First-principles data

SrPdO3 in C2/m, +2% biaxial strain in the (010) plane, other dimensions held / r2SCAN / lowest ω$_{opt}$(Γ) (< 0 if imaginary) 30.63 1/cm / relative permittivity ε$_r$ (electronic contribution, averaged over directions) 5.453 / directionally averaged long-wavelength refractive index 2.335
Pb$_2$BO$_3$Br in P321, #150 / r2SCAN / lattice parameter a 4.990 Å / lattice parameter c 6.789 Å / theoretical density 6.275 g cm⁻³ / mean nearest-neighbor separation 1.934 Å / Pb–neighbour distance averaged over the 3 closest atoms 2.314 Å; vs measured: a = 4.96, c = 6.733 Å
GaAl$_4$As$_5$ in I-4, #82 / PBEsol / formation energy per atom -0.4 eV atom⁻¹
Hg$_3$STe$_2$ in Imm2, #44 / BEEF-vdW / formation energy per atom 0.0 eV atom⁻¹
HfO$_2$ in P4$_2$/nmc, #137 / PET-MAD-S 1.6+D3(BJ) (machine-learned potential) / mean atomic volume 11 Å³ per atom; vs measured: HfO2 (P21/c): volume 11.53 Å³/atom (diffraction)
PNO in I212121 / PET-OMAD-S (machine-learned potential) / mean atomic volume 13 Å³ per atom
PbHg$_4$S$_3$Se$_2$ in C2/m, #12, on the lattice of PbCd4S3Se2 / HSE06 / N(E) within ~0.2 eV of E$_F$ 0.059 states/eV per atom
HfSnPtSe$_6$ in R3, #146, +2.4% biaxial strain in the (0001) plane, other dimensions held / rVV10 (remark: without LO-TO splitting) / highest phonon wavenumber at q = 0 (without LO–TO splitting) 199 1/cm
SnGe$_3$C$_6$ in I-4m2, #119 / MACE-MPA-0 (machine-learned potential) / formation energy per atom 0.8 eV atom⁻¹
ScHBrI in R3m, #160 / vdW-DF-cx / mean atomic volume 21 Å³ per atom
KLi$_2$Sb in R-3m, #166 / LDA / hole eff. mass (directional harmonic avg.) 0.265 m_e
K2CaCdBiSb in I212121 / vdW-DF3-opt1 / formation energy per atom -0.7 eV atom⁻¹
Ga$_4$Al$_3$N$_5$P$_2$ in Cm, #8 / PBEsol / formation energy per atom -0.6 eV atom⁻¹
TiIrAuCu in Pmmm / SOGGA11 / mean atomic volume 15 Å³ per atom
Sr4Sb2O in I4mm, on the lattice of Sr4Bi2O / PBEsol / lowest ω$_{opt}$(Γ) (< 0 if imaginary) 65.16 1/cm
Ba$_4$Cd$_2$BiAs$_3$ in Cm, #8 / r2SCAN / m$_e$* 0.13 m_e
MoAl$_7$ in P2/m, #10 / PBEsol / mean atomic volume 16 Å³ per atom
MnRh2Ga in Fm-3m, +1.5% uniaxial strain along [001], other dimensions held / PBEsol+DMFT / calculated band-gap energy 0.0 eV
BaPt$_3$ in R-3m, #166, -4.5% uniaxial strain along [11-20] / HSE12 / N(E) within ~0.2 eV of E$_F$ 0.315 states/eV per atom / ⟨v$_F$⟩ 8.040 10⁵ m/s / E$_{strain}$ 44.90 meV/atom / longitudinal stress in uniaxial tension (+) or compression (−) -12.80 GPa
Ti$_2$Ni$_2$GeSi in R3m, #160, on the lattice of Ti2Pt2GeSi / HSE06 / calculated band-gap energy 0.7 eV
Ag$_6$InSb in P-6m2, #187 / r2SCAN / theoretical density 9.681 g cm⁻³ / mean nearest-neighbor separation 2.945 Å / lattice parameter a 6.019 Å / lattice parameter c 4.831 Å / Ag-site bond length averaged over the 12 nearest neighbours 2.989 Å
Sr$_2$IrPtC$_2$ in Pmmm, #47 / LDA / N(E) within ~0.4 eV of E$_F$ 0.410 states/eV per atom
fcc Ca, +1.5% uniaxial strain along [111] / r2SCAN / mean atomic volume 44 Å³ per atom; vs measured: unstrained Ca (Fm-3m): volume 43.93 Å³/atom (298 K, diffraction)
tetragonal PtS, +1.5% shear strain between [110] and [001] / r2SCAN (remark: without LO-TO splitting) / highest phonon wavenumber at q = 0 (without LO–TO splitting) 472 1/cm